[DFT (r2SCAN)] ReWMo2P4I4 (Pm) (remark: doubtful: it includes the strain energy of another functional's geometry): ΔH_mix relative to WMoP2I2 (Pmc21) and ReMoP2I2 (Pmc21) = 0.313 meV per atom
[LAK] Sn3SSe2(10-10) surface (P-3m1), d_slab = 7.2 Å: E_vac − E_VBM = 5.1 eV
[DFT (PBEsol)] ilmenite-type NaNbO3(10-11) surface (R-3), d_slab = 4.4 Å: calculated minimum direct energy gap = 3.935 eV [measured: bulk NaNbO3 (Pbcm): smallest direct gap 4.45 eV (295 K, spectroscopic ellipsometry)]
[DFT (r2SCAN)] ordered Sn0.375Ge0.625 (Pm), Sb_Sn center (site 6 of 6), 8.33% Sb doping: cell length a = 6.034 Å, b-axis lattice constant = 4.272 Å, unit cell dimension c = 17.09 Å, mean distance between the dopant and its 4 nearest neighbours = 2.733 Å, per-atom volume change ΔV/V0 = 0.929 %
[DFT (LDA)] AgCu (P4/nmm), (001) surface, 14.3 Å film: density of states N(E) averaged over approximately EF ± 0.2 eV = 0.307 states/eV per atom
[PBE+D3(BJ)] MgCdGa4O8 (F-43m): conduction-band effective mass = 0.23 m_0
[PW91] ordered Hf0.5Zr0.25Ti0.25O2 (I-4) (remark: doubtful: it includes the strain energy of another functional's geometry): ΔH_mix relative to Zr3TiO8 (I-42m) and Hf3TiO8 (I-42m) = 0.260 meV per atom
[r2SCAN+rVV10] chalcopyrite MgSiAs2 (I-42d): C44 = 47.38 GPa, ν_VRH = 0.296, polycrystalline longitudinal sound velocity = 5.495 km/s, transverse elastic wave velocity in the polycrystal = 2.957 km/s, elastic Debye temperature θD = 344.6 K
[DFT (PBEsol)] 2H delafossite CuInO2, Pb_In center, on 1 of 8 sublattice sites: calculated HOMO-LUMO energy gap ΔEHL = 0.000 eV
[PET-OMat-S (machine-learned potential)] cubic Mg2Ge: K0 = 51 GPa [measured: bulk modulus 54.6 GPa (single crystal, from measured single-crystal elastic constants)]
[DFT (r2SCAN)] hafnium zirconium sulfide HfZr2S6 (P-3m1), (11-20)-oriented surface, d_slab = 7.0 Å: mean nearest-neighbour distance = 2.465 Å, film thickness t from the outermost nuclear positions = 6.669 Å, shortest interatomic distance = 2.422 Å
[DFT (PBEsol)] layered LiMoO2(11-20) surface (R-3m), d_slab = 5.5 Å: E_vac − E_VBM = 3.2 eV